Calculated properties

orthorhombic SrPtO3 in Cmcm / GAM / computed E_g 0.9 eV
orthorhombic ScZnRhO4 in Imma, -0.75% biaxial strain in the (100) plane / evGW0@r²SCAN / computed E_g 2.5 eV
cubic CaSc3N in Pm-3m / HSE06 / computed E_g 0.0 eV
TiF in R-3m, -1% biaxial strain in the (0001) plane / HSE06+D3(BJ) / computed E_g 0.0 eV
tetragonal BaPt3Ga4 in P4/mmm / HSE06 / computed E_g 0.0 eV
orthorhombic ordered Cd0.25Zn0.75Te0.75Se0.25 in Pmm2 / MN15 / computed E_g 2.6 eV
trigonal HfPt3S8 in P-3m1, -3% biaxial strain in the (0001) plane / HISS+SOC / computed E_g 1.4 eV
Mg2SiO4 in P-3m1, +1.5% biaxial strain in the (0001) plane, other dimensions held / vdW-DF-cx / computed E_g 4.7 eV [expt.: unstrained Mg2SiO4 (Pnma): optical gap = 8.4 eV (optical absorption and reflectivity)]
monoclinic ordered In0.5Ga0.25Al0.25P in Pm, -1% uniaxial strain along [010] / HSE06 / computed E_g 1.8 eV [expt.: unstrained In0.5Ga0.25Al0.25P (alloy, F-43m): band gap = 2.25 eV (disordered alloy, at direct-indirect crossover composition)]
monoclinic RbBe2F5 in C2 / HSE06 / computed E_g 9.3 eV
BaSrRh4Ge2As2 in Amm2 / HSE06 / computed E_g 0.0 eV
Li2Be2PAs in P4mm / HSE06 / computed E_g 1.7 eV